triclinic AuVCl₆ (space group P1̄, triclinic); r2SCAN+U+rVV10; chain binding energy 198 meV/Å
rhombohedral Rb₃Au₃Bi₂ (space group R3̄m, rhombohedral); r2SCANh; computed lowest direct bandgap 1.82 eV; computed E_g (with SOC) 1.44 eV; mass density 7.59 g/cm3; decomposition energy ΔE_d (compound minus competing phases) -23 meV per atom
orthorhombic Re₂MnB (space group Cmcm, orthorhombic); DFT-PBEsol; incompressibility 317 GPa
tetragonal FeSbO₄ (space group P4̄2₁m, tetragonal); r2SCAN+U; E_form -1.70 eV/atom
tetragonal Mo₃Ag₂Si₅ (space group P4/nmm, tetragonal); DFT-r2SCAN; volume 14.3 A^3/atom
hexagonal LaAu₃Zn₅ (space group P6₃/m, hexagonal); DFT-r2SCAN; volume 18.2 A^3/atom
SrZr2NbN5 (space group P21/c); DFT-r2SCAN; E_form -1.57 eV/atom
orthorhombic PbMn₂F₆ (space group Pmn2₁, orthorhombic); r2SCAN+U; computed lowest direct bandgap 3.98 eV; computed E_g (with SOC) 3.36 eV
rhombohedral TlFeO₃ (space group R3m, rhombohedral); DFT-r2SCAN; shear modulus G 53 GPa; elastic modulus 144 GPa
Nb3Cr2In (space group P-1); DFT-r2SCAN; mass density 8.08 g/cm3; decomposition energy ΔE_d (compound minus competing phases) 81 meV per atom; cohesive energy E_c 4.75 eV/atom; density of states at the Fermi level 0.48 per eV per atom
YAl3S6 (space group I41/amd); r2SCAN+rVV10; computed band gap E_g 1.81 eV
orthorhombic ZnAl₂S₄ (space group Cmc2₁, orthorhombic); DD-r2SCANH with spin-orbit coupling; computed band gap E_g 4.09 eV; vs expt.: ZnAl2S4 (spinel, Fd-3m): band gap = 3.42 eV
orthorhombic BaSi₂; LAK; E_form -0.37 eV/atom; vs expt.: formation enthalpy = -140 kJ/mol (powder, Knudsen effusion vapour pressures)
tetragonal HfWO₄ (space group I4̄m2, tetragonal); DFT-r2SCAN; net magnetic moment μ 0.00 μB/atom
monoclinic LiSiBO₄ (space group Pc, monoclinic); DFT-r2SCAN; incompressibility 101 GPa
cubic LiV₂S₄ (space group F4̄3m, cubic); r2SCAN+rVV10; net magnetic moment μ 0.43 μB/atom